First-principles data

| Formula | Space group | Method | V/N [A^3/atom] | observed |
|---|---|---|---|---|
| SnSb2Te4 | R-3m | r²SCAN+rVV10 | 33 | volume = 31.94 Å³/atom (diffraction) |
| Ag2Al2Te3S | C2 | r²SCAN | 28 | - |
| LiAgF4 | C2/c | r²SCAN | 12 | - |
| zircon-type PrCrO4 | - | r²SCAN | 15 | volume = 14.45 Å³/atom (diffraction) |